First-principles data

We ran DFT (LDA) on Ba2Hf2P3Cl3 [P-6m2] and found that its density of states within about 0.2 eV of the Fermi energy is 0.280 states/eV per atom.

When tantalum arsenide [Fm-3m] is calculated with DFT (PBE), the density of states within about 0.2 eV of the Fermi energy is 0.761 states/eV per atom, the average v_F is 6.271 10⁵ m/s, the Voigt–Reuss–Hill shear modulus is 46.88 GPa and the Young's modulus (Voigt–Reuss–Hill average) is 127.8 GPa.

When HfNb3N4 [Pm-3m] is calculated with DFT (PBE), the density of states within about 0.2 eV of the Fermi energy is 0.456 states/eV per atom.

When BaSrNiAsO6 [F-43m] (+1% strain applied along the [001] axis) is calculated with DFT (PBEsol) (remark: doubtful), the density of states within about 0.2 eV of the Fermi energy is 0.389 states/eV per atom.

We ran DFT (PBE) on alpha-NbPd3 ((100) plane strained biaxially by +2.4%) and found that its density of states within about 0.2 eV of the Fermi energy is 0.491 states/eV per atom, its average v_F is 4.459 10⁵ m/s, its E(ε) − E(0) is 11.64 meV atom⁻¹ and its average in-plane normal stress (+ tensile, − compressive) is 4.675 GPa.

When ZnPbPSb [Pmm2] is calculated with DFT (PBEsol), the density of states within about 0.2 eV of the Fermi energy is 0.161 states/eV per atom and the average v_F is 4.629 10⁵ m/s.

When gadolinium cuprate [I4/mmm] is calculated with SCAN (remark: doubtful), the density of states within about 0.2 eV of the Fermi energy is 0.100 states/eV per atom and the spin polarisation in the vicinity of the Fermi level is -14.05 %.

When Ti3Ge [Pm-3n] is calculated with rev-vdW-DF2, the density of states within about 0.2 eV of the Fermi energy is 1.566 states/eV per atom.

When ordered Hf0.5Zr0.5N [C2/m] ((010) plane strained biaxially by +2.4%) is calculated with DFT (PBEsol), the density of states within about 0.2 eV of the Fermi energy is 0.311 states/eV per atom, the E(ε) − E(0) is 21.32 meV atom⁻¹ and the average in-plane normal stress (+ tensile, − compressive) is 12.06 GPa.

We ran DFT (r2SCAN) on ordered Nb0.5Ta0.5W [P2/m] ((001)-plane biaxial strain: -2.4%, cell clamped out of plane) and found that its density of states within about 0.2 eV of the Fermi energy is 0.631 states/eV per atom, its average v_F is 6.225 10⁵ m/s and its average in-plane normal stress (+ tensile, − compressive) is -14.81 GPa.

We ran WC on Pd5B [I4/mmm] (-2.4% uniaxial strain along [110]) and found that its density of states within about 0.2 eV of the Fermi energy is 0.748 states/eV per atom.

We ran DFT (PBEsol) on CSi3 [P21/m] and found that its density of states within about 0.2 eV of the Fermi energy is 0.170 states/eV per atom.

We ran DFT (PBEsol) on HfSn [Pnma] (remark: doubtful) and found that its density of states within about 0.2 eV of the Fermi energy is 0.241 states/eV per atom.

We ran DFT (PBEsol) on Zr3VC4 [Pm-3m] (on the lattice of Zr3TaC4) and found that its density of states within about 0.2 eV of the Fermi energy is 0.353 states/eV per atom, its Voigt–Reuss–Hill shear modulus is 160.0 GPa, its Young's modulus (Voigt–Reuss–Hill average) is 384.3 GPa, its elastic tensor component C11 is 445.3 GPa, its elastic tensor component C12 is 98.50 GPa and its elastic tensor component C44 is 151.6 GPa.

We ran DFT (PBE) on NbMo2 [Fmmm] (on the lattice of WMo2) and found that its density of states within about 0.2 eV of the Fermi energy is 0.524 states/eV per atom and its average v_F is 8.276 10⁵ m/s.

We ran DFT (PBE) on B2 MnRh (remark: doubtful) and found that its density of states within about 0.2 eV of the Fermi energy is 0.841 states/eV per atom and its average v_F is 3.438 10⁵ m/s.

When ordered NiSi0.25Ge0.75 [Pm] ((100) plane strained biaxially by -1.6%) is calculated with DFT (r2SCAN), the density of states within about 0.2 eV of the Fermi energy is 0.253 states/eV per atom, the E(ε) − E(0) is 5.236 meV atom⁻¹ and the average in-plane normal stress (+ tensile, − compressive) is -3.848 GPa.

When Nb2RuFe [P4/mmm] is calculated with DFT (r2SCAN), the density of states within about 0.2 eV of the Fermi energy is 0.680 states/eV per atom, the average v_F is 3.558 10⁵ m/s, the spin polarisation in the vicinity of the Fermi level is 28.73 % and the maximum spin magnetic moment on a single atom is 2.020 Bohr magnetons.

When zirconium nitride [P63/mmc] is calculated with DFT (PBE), the density of states within about 0.2 eV of the Fermi energy is 0.265 states/eV per atom.

When Ca2RuNbO6 [I4/m] (on the lattice of Sr2RuNbO6) is calculated with revPBE, the density of states within about 0.2 eV of the Fermi energy is 0.398 states/eV per atom, the spin polarisation in the vicinity of the Fermi level is -95.40 % and the maximum spin magnetic moment on a single atom is 0.759 Bohr magnetons.

When eta2-AlCu ((100) plane strained biaxially by +0.8%) is calculated with DFT (r2SCAN), the density of states within about 0.2 eV of the Fermi energy is 0.203 states/eV per atom.

We ran MS2 on W2NbGe2Si4 [C2/m] and found that its density of states within about 0.2 eV of the Fermi energy is 0.280 states/eV per atom.

When KSn2PCl6 [P4/mmm] (in the RbSn2PCl6 lattice) is calculated with DFT (PBE), the density of states within about 0.2 eV of the Fermi energy is 1.522 states/eV per atom.

When LaFeO3 [Pm-3m] is calculated with DFT (PBE), the density of states within about 0.2 eV of the Fermi energy is 0.487 states/eV per atom, the spin polarisation in the vicinity of the Fermi level is -57.56 % and the maximum spin magnetic moment on a single atom is 2.678 Bohr magnetons. In the lab, LaFeO3 (orthorhombic perovskite, Pnma) shows an ordered moment of 4.6 μB (for Fe).